DFT results

compound; symmetry; case; theory; atomic volume [Å³/atom]; measured
NaGa4; I4/mmm, tetragonal; +1% [001] uniaxial strain; LDA; 18.8; unstrained NaGa4 (I4/mmm): volume = 20.17 Å³/atom (diffraction)
ordered Ga0.8Al0.2P0.8As0.2; Imm2, orthorhombic; -0.8% biaxial strain parallel to (001); PBEsol; 20.5; -
orthorhombic Cd2SnO4; -; -; MACE-MPA-0 (machine-learned potential); 13.2; volume = 12.51 Å³/atom (diffraction)
BaCuP; P63/mmc, hexagonal; -; PBE; 23.6; -
TiFe2C; Fm-3m, cubic; -; PBEsol; 9.4; -
VRe3; Cmmm; -; PET-OMat-S (machine-learned potential); 14.7; -
NbV; Pm-3m, cubic; -; PBE; 16.0; -
ordered Sn0.5Ge0.5; F222, orthorhombic; -2.4% biaxial strain parallel to (100); PET-MAD-S 1.6 (machine-learned potential); 22.7; -
ordered Mg0.5Zn0.5O; Pmn21, orthorhombic; +1.6% biaxial strain parallel to (001); rigid-ion Morse (force field); 11.9; -
TiMoC; P3m1; -; PET-OMat-S (machine-learned potential); 12.7; -
KCo2Hg9; P6/mmm, hexagonal; -2% [1-100] uniaxial strain; PET-OMat-S (machine-learned potential); 25.0; -
WAg; Cmmm, orthorhombic; -; PBEsol; 16.1; -